Calculated properties

OFR2 run on PS [P-3m1] finished: computed lowest direct band-gap energy E_dir = 0.389 eV
HSE06 run on Cs2S3Si [C2/m] finished: computed lowest direct band-gap energy E_dir = 4.102 eV
HSE06 run on In5PSb4 [I-4], at 3 GPa finished: computed lowest direct band-gap energy E_dir = 0.770 eV
HSE12s run on Br6GeSbTl [P312] finished: computed lowest direct band-gap energy E_dir = 2.731 eV, directionally averaged hole effective mass (harmonic mean) = 0.567 m_e
HSE06 run on α-BaCu2Se2, +3% biaxial strain in the (001) plane finished: computed lowest direct band-gap energy E_dir = 1.716 eV, optical transition energy (median) = 5.396 eV; vs experiment: unstrained BaCu2Se2 (Pnma): band gap 1.63 eV (diffuse reflectance)
HSE06 run on Cd2Mg2O5Zn [Cm] finished: computed lowest direct band-gap energy E_dir = 2.383 eV
HSE06 run on AlAsGa2In2P4 [Cm], -2.4% uniaxial strain along [100] finished: computed lowest direct band-gap energy E_dir = 2.005 eV, E(ε) − E(0) = 5.307 meV atom⁻¹, uniaxial stress (+ tensile, − compressive) = -3.110 GPa
r2SCAN run on zinc-blende GaN, -1.6% uniaxial strain along [110] finished: computed lowest direct band-gap energy E_dir = 2.092 eV; vs experiment: unstrained GaN (zincblende, F-43m): band gap 3.3 eV (0 K)
PBEsol run on Br2GeI2Rb2 [I4/mmm], +1% biaxial strain in the (001) plane finished: computed lowest direct band-gap energy E_dir = 1.102 eV
HSE06 run on chalcopyrite CuGaS2 finished: computed lowest direct band-gap energy E_dir = 2.202 eV; vs experiment: band gap 2.4 eV (chalcopyrite, 300 K)
r2SCAN run on Rb2Pb2AsP [R3m] finished: computed lowest direct band-gap energy E_dir = 0.809 eV
GW (G0W0@HSE06) run on CuLaOS [P4/nmm], on the lattice of LaCuOSe finished: computed lowest direct band-gap energy E_dir = 2.643 eV; vs experiment: unstrained CuLaOS (P4/nmm): band gap 3.1 eV
rev-vdW-DF2 run on HfS2 [P63/mmc] (remark: doubtful: the gap is so narrow that the bands may be crossed or inverted) finished: computed lowest direct band-gap energy E_dir = 0.876 eV
GFN1-xTB (tight binding) run on Mo3S6Se2W [Imm2], +5.4% shear strain between [001] and [100] (remark: doubtful: it relaxed to a cell whose proportions differ from the given one's by over 8%) finished: computed lowest direct band-gap energy E_dir = 0.819 eV
N12-SX run on Cu3Mg2O6Sb [R-3c], -2.4% biaxial strain in the (10-10) plane, other dimensions held finished: computed lowest direct band-gap energy E_dir = 2.774 eV
HSE06 run on Ga2Te3 [I41md] finished: computed lowest direct band-gap energy E_dir = 1.822 eV, directionally averaged hole effective mass (harmonic mean) = 0.318 m_e; vs experiment: Ga2Te3 (α, cubic, F-43m): hole mass 0.23 m_e
r2SCAN run on AgLuMo2O8 [P-3m1], at 20 GPa finished: computed lowest direct band-gap energy E_dir = 2.803 eV; vs experiment: AgLuMo2O8 (scheelite-type, I41/a) at ambient pressure: band gap 3.08 eV
r2SCAN0 run on α-CsReO4 [I41/amd], at 8 GPa finished: computed lowest direct band-gap energy E_dir = 6.724 eV
r2SCANh run on Cl2N3SSeV [P-1] finished: computed lowest direct band-gap energy E_dir = 1.571 eV
HSE06 run on As5B6Sb [Cm], +2% biaxial strain in the (001) plane finished: computed lowest direct band-gap energy E_dir = 1.670 eV, E(ε) − E(0) = 11.04 meV atom⁻¹, mean in-plane stress σ_∥ (positive = tensile) = 5.976 GPa
HSEsol run on AgS3SnTl [Cmcm], +1.6% biaxial strain in the (001) plane finished: computed lowest direct band-gap energy E_dir = 1.012 eV, optical transition energy (median) = 4.082 eV
evGW@r2SCAN run on As3LiO8 [C2/m], +3% biaxial strain in the (001) plane, other dimensions held finished: computed lowest direct band-gap energy E_dir = 4.415 eV
B1WC run on AlGeP [P3m1] finished: computed lowest direct band-gap energy E_dir = 1.828 eV, optical transition energy (median) = 5.009 eV
PBEsol run on Ba3OP2Zn [P4/mmm], at 4.5 GPa (remark: doubtful: the gap is so narrow that the bands may be crossed or inverted) finished: computed lowest direct band-gap energy E_dir = 0.178 eV
TPSS run on Al3Ga2P8Sc3 [Cmm2], +1.6% biaxial strain in the (001) plane, other dimensions held finished: computed lowest direct band-gap energy E_dir = 1.019 eV
HSE06 run on CdMg2Te3 [I4/mmm] finished: computed lowest direct band-gap energy E_dir = 0.925 eV
HSE06@PBE run on Al6AsP5 [Cm], -1% uniaxial strain along [001] finished: computed lowest direct band-gap energy E_dir = 2.425 eV
HSE06 run on Cd6SSeTe4 [P3m1] finished: computed lowest direct band-gap energy E_dir = 1.079 eV
mTASK run on BaCdO2 [P4/nmm] finished: computed lowest direct band-gap energy E_dir = 3.241 eV
PBEsol+D3 run on AgCdGaSeTe2 [Cc], -3% biaxial strain in the (100) plane (remark: doubtful: the gap is so narrow that the bands may be crossed or inverted) finished: computed lowest direct band-gap energy E_dir = 0.110 eV
HSE06 run on Sc2In2P3F3 [C2] finished: computed lowest direct band-gap energy E_dir = 1.373 eV
HSE06 run on Mg2Hg2STe3 [R3m], on the lattice of Cd2Hg2STe3 finished: computed lowest direct band-gap energy E_dir = 0.173 eV